{"compound": "MgCu2O4", "space_group": "I41/a", "system": "at 6 GPa", "method": "GLLB-SC", "electron effective mass m* [m₀]": 1.76}
{"compound": "B2 La4 N5", "space_group": "#12", "method": "DFT (PBEsol)", "lattice parameter a [Å]": 12.54, "b [Å]": 3.643, "c-axis length [Å]": 9.099, "mass density [g/cc]": 6.705, "mean nearest-neighbour distance [Å]": 1.940, "lattice parameter β (conventional cell) [deg]": 129.5}
{"compound": "Nb1 O6 Sr2 Zr1", "space_group": "#87", "system": "+2.4% isotropic strain within the (100) plane", "method": "CHGNet 0.3.0 (machine-learned potential)", "cell volume per atom [Å³ per atom]": 14}
{"compound": "ordered CaCl0.4Br1.6", "space_group": "#85", "method": "PET-OMAD-S (machine-learned potential)", "ΔH_f [eV atom⁻¹]": -2.2}
{"compound": "Al1 C2 Ni6 Zn1", "space_group": "#123", "method": "revTPSS", "mean density of states in a window of roughly ±0.2 eV centred on E_F [states/eV per atom]": 0.523}
{"compound": "Cl6 Cu1 Fe1 K2", "space_group": "#123", "method": "DFT (PBEsol)", "mean density of states in a window of roughly ±0.2 eV centred on E_F [states/eV per atom]": 0.497, "spin polarisation near the Fermi level [%]": -52.27, "largest local spin magnetic moment μ_spin [μ_B]": 3.683}
{"compound": "Al3 Fe1 Sc2", "space_group": "#166", "method": "optB88-vdW", "net spin moment [Bohr magnetons per atom]": 0.2}
{"compound": "HfCrSi", "space_group": "Pnma", "method": "DFT (PBE)", "net spin moment [Bohr magnetons per atom]": 0.0}
{"compound": "Co1 Ga8 Y2", "space_group": "#123", "system": "+2% axial strain in the [001] direction", "method": "DFT (PBE)", "lattice parameter a [Å]": 4.226, "c-axis length [Å]": 11.37, "mass density [g/cc]": 6.496, "mean nearest-neighbour distance [Å]": 2.759, "shortest center-to-vertex distance in the Ga coordination polyhedron [Å]": 2.484, "longest Ga bond length in the first coordination shell [Å]": 3.067, "experiment": "unstrained Co1 Ga8 Y2 (tetragonal Ho2CoGa8 type, P4/mmm): a = 4.249, c = 11.053 Å (powder XRD)"}
{"compound": "Au2Pb", "space_group": "Fd-3m", "system": "+1.2% biaxial strain in the (110) plane", "method": "DFT-LDA", "lowest optical phonon frequency at Γ (imaginary shown as negative) [cm-1]": -27.55}
{"compound": "Cr1 Mo1 Sb4", "space_group": "#3", "system": "-3% isotropic strain within the (010) plane", "method": "DFT (PBE)", "lattice parameter a [Å]": 5.966, "b [Å]": 3.381, "c-axis length [Å]": 6.797, "mass density [g/cc]": 7.692, "mean nearest-neighbour distance [Å]": 2.673, "shortest center-to-vertex distance in the Cr coordination polyhedron [Å]": 2.664}
{"compound": "BaAl2ZrO6", "space_group": "R32", "method": "HSE06@PBE", "calculated E_gap [eV]": 5.0}
{"compound": "ordered Ga0.5Al0.5P", "space_group": "#156", "system": "ordered P3m1 structure with 25% unlike-atom pairs", "method": "r2SCAN meta-GGA", "cell volume per atom [Å³ per atom]": 21}
{"compound": "Ca4 Ni9 O17", "space_group": "#5", "method": "PBE+U", "largest local spin magnetic moment μ_spin [μ_B]": 2.060}
{"compound": "O6 Si2 Ti1", "space_group": "#5", "method": "B3LYP", "calculated direct gap E_g,dir [eV]": 6.447}
{"compound": "Ag3 Eu2 N4 Ta1", "space_group": "#15", "method": "PBE+U", "ΔH_f [eV atom⁻¹]": -0.5}
{"compound": "Ni3 Pd1", "space_group": "#164", "method": "PET-OMat-S (machine-learned potential)", "incompressibility [GPa]": 188}
{"compound": "fcc tantalum metal", "method": "DFT (PBE)", "mean density of states in a window of roughly ±0.2 eV centred on E_F [states/eV per atom]": 1.228, "average electron speed at the Fermi level [10⁵ m/s]": 5.523}
{"compound": "Pb2MnS3", "space_group": "C2/m", "system": "+1.6% biaxial strain in the (100) plane, other dimensions held", "method": "MACE-MPA-0 (machine-learned potential)", "E(ε) − E(0) [meV per atom]": 4.726, "average in-plane stress (tensile positive) [GPa]": 1.938}
{"compound": "rock-salt zirconium monocarbide", "method": "DFT (PBE)", "cell volume per atom [Å³ per atom]": 13, "experiment": "volume 12.98 Å³/atom (298 K, diffraction)"}
{"compound": "rock-salt yttrium monoselenide", "system": "under 3 GPa pressure", "method": "DFT (PBEsol)", "lattice parameter a [Å]": 5.631, "mass density [g/cc]": 6.245, "mean nearest-neighbour distance [Å]": 2.815, "shortest center-to-vertex distance in the Se coordination polyhedron [Å]": 2.815, "longest Se bond length in the first coordination shell [Å]": 2.815, "(V − V_0)/V_0 [%]": -3.166, "experiment": "YSe (NaCl type, Fm-3m) at ambient pressure: a = 5.711 Å (298 K)"}
{"compound": "Fe1 La1 O6 Sr1 Ti1", "space_group": "#216", "method": "r2SCAN meta-GGA", "largest local spin magnetic moment μ_spin [μ_B]": 4.096}
{"compound": "double perovskite barium ferromolybdate", "space_group": "#225", "system": "under 6 GPa pressure", "method": "LAK", "net spin moment [Bohr magnetons per atom]": 0.4, "experiment": "Ba2FeMoO6 (double perovskite, Fm-3m) at ambient pressure: saturation moment per atom 0.3 μB (polycrystal, high-field value, low temperature, SQUID magnetometry)"}
{"compound": "beta-yttrium pyrosilicate", "space_group": "#12", "method": "DFT (PBEsol)", "incompressibility [GPa]": 145, "experiment": "Y2Si2O7 (γ, P21/c): bulk modulus 112 GPa (ceramic)"}